r2SCAN meta-GGA predicts that the (110) surface of MnFe$_{2}$Co in P4mm, #99 (3.9 Å film) has a net spin moment of 2.83 μB per atom.
DFT (PBEsol) gives RuCo$_{4}$ in C2/m, #12 (remark: doubtful) a net spin moment of 0.99 μB per atom.
PBE+rVV10L gives a two-dimensional structure of Fe$_{2}$AsI in P4mm, #99 (2 layers) a net spin moment of 1.22 μB per atom.
DFT (PBEsol) predicts that the (11-20) surface of MnNiTe2 in R-3m (5.7 Å film) has a net spin moment of 0.89 μB per atom.
DFT (PBEsol) predicts that a (001) slab of CoRu (about 12 Å thick, with Al for the outermost Ru) has a net spin moment of 0.30 μB per atom.
vdW-DF-C09 gives the (11-20) surface of AuCrO2 in R-3m (4.6 Å film) a net spin moment of 0.75 μB per atom.
DFT (PBEsol) gives the (101) surface of PaBr4 in I41/amd (11.8 Å film) a net spin moment of 0.20 μB per atom.
DFT (PBEsol) gives the (110) surface of Fe$_{2}$CoNi in P4/mmm, #123 (6.1 Å film) (remark: doubtful: the cell's symmetry or starting geometry may have kept it from a lower structure) a net spin moment of 2.00 μB per atom.
WC predicts that a (001) slab of MgFe$_{2}$O$_{3}$ (about 13 Å thick, with Ni for the outermost Fe) has a net spin moment of 0.95 μB per atom.
r2SCAN meta-GGA predicts that NiGaS$_{2}$Br$_{2}$ in Pmm2, #25 (remark: doubtful) has a net spin moment of 0.04 μB per atom.
DFT (PBE) predicts that the (010) surface of BaCoMnGe$_{2}$ in Fdd2, #43 (8.0 Å film) (remark: doubtful) has a net spin moment of 0.58 μB per atom.
DFT-LDA gives the (0001) surface of Fe2O3 in R-3c (6.6 Å film) a net spin moment of 0.93 μB per atom.
PW91 gives the (11$\bar{2}$0) surface of CoCu in P$\bar{6}$m2, #187 (3.7 Å film) a net spin moment of 0.91 μB per atom.
DFT (PBE) gives the (110) surface of IrNi$_{2}$Cu in Pmmm, #47 (4.2 Å film) (remark: doubtful) a net spin moment of 0.51 μB per atom.
WC gives the (111) surface of fcc Ni (10.0 Å film) a net spin moment of 0.67 μB per atom.
DFT-LDA gives a (0001) slab of FeCo$_{2}$ (about 12 Å thick ({111} on the underlying cubic axes)) a net spin moment of 1.72 μB per atom.
DFT (PBEsol) gives the (110) surface of α-Fe (5.9 Å film) a net spin moment of 2.50 μB per atom.
DFT (PBE) gives Heusler VMn$_{2}$Al (remark: doubtful) a net spin moment of 0.50 μB per atom. In experiments on VMn2Al (Fm-3m), the saturation moment per atom is 0.485 μB (full Heusler, 5 K, magnetisation).
DFT-LDA predicts that NiFe in P$\bar{6}$m2, #187 has a net spin moment of 1.42 μB per atom. Measurements on Fe0.5Ni0.5 (alloy, Fm-3m) find a saturation moment per atom of 1.56 μB (single crystal, 300 K, disordered, volume magnetization).
DFT (PBE) predicts that KRbCu2Cl3Br3 in Cm has a net spin moment of 0.13 μB per atom.
DFT (PBE) gives the (11$\bar{2}$0) surface of CdMnTe$_{2}$ in P$\bar{3}$m1, #164 (6.4 Å film) a net spin moment of 1.21 μB per atom.
DFT (PBE) gives Fe$_{2}$PtPdB$_{2}$ in Fmm2, #42 a net spin moment of 0.80 μB per atom.
WC gives the (100) surface of MnVO$_{4}$ in Pmn2$_{1}$, #31 (7.2 Å film) a net spin moment of 0.66 μB per atom.
r2SCAN meta-GGA gives the (100) surface of CsCuCl$_{2}$Br in Cmcm, #63 (14.5 Å film) a net spin moment of 0.20 μB per atom.